HgK$_2$F$_2$ (I4/mmm, No. 139) was studied in r²SCAN+rVV10, where its calculated bandgap equals 1.1 eV.

Within HSE, Sr$_3$GeNb$_2$O$_{10}$ (Cmcm, No. 63) is found to have a calculated bandgap of 2.8 eV.

BeNaP (P6$_3$/mmc, No. 194) was studied in DD-r²SCANH, where its calculated bandgap equals 2.6 eV.

Within r²SCAN+rVV10, NbNaB$_2$O$_6$ (Cc, No. 9) is found to have a calculated bandgap of 4.2 eV.

YSeCl (P2$_1$/m, No. 11) was studied in HSE, where its calculated bandgap equals 3.4 eV.

Ge$_4$Te$_3$I$_2$ (P$\bar{3}$m1, No. 164) was studied in HSE, where its calculated bandgap equals 0.9 eV.

cesium iodate (R3m, No. 160) was studied in G0W0 with spin-orbit coupling, where its calculated bandgap equals 5.0 eV. Experiment gives CsIO3 (R3m) a band gap of 4.2 eV (powder).

CdNaP (Pnma, No. 62) was studied in HSE06+D3, where its calculated bandgap equals 1.1 eV.

ScRbO$_2$ (R$\bar{3}$m, No. 166) was studied in r²SCAN, where its calculated bandgap equals 3.8 eV.

Within DD-r²SCANH with spin-orbit coupling, ZrAg$_2$SrF$_8$ (I4/mmm, No. 139) is found to have a calculated bandgap of 7.1 eV.

K2LiNbO4 (P21) was studied in G0W0 with spin-orbit coupling, where its calculated bandgap equals 7.0 eV.

PdRb$_2$F$_6$ (Fm$\bar{3}$m, No. 225) was studied in HSE, where its calculated bandgap equals 4.6 eV.

Within HSE, AuGeAs (R3m, No. 160) is found to have a calculated bandgap of 1.0 eV.

Within HSE, PmTaO4 (P21/c) (remark: 4f levels left out) is found to have a calculated bandgap of 5.2 eV.

AuCuSe$_4$ (P2$_1$/m, No. 11) was studied in r²SCAN, where its calculated bandgap equals 0.1 eV. In experiments on AuCuSe4 (P21/m), the optical gap is 0.52 eV (roughly, at room temperature, by diffuse reflectance).

KAuI$_4$O$_{12}$ (P1, No. 1) was studied in G0W0 with spin-orbit coupling, where its calculated bandgap equals 4.1 eV.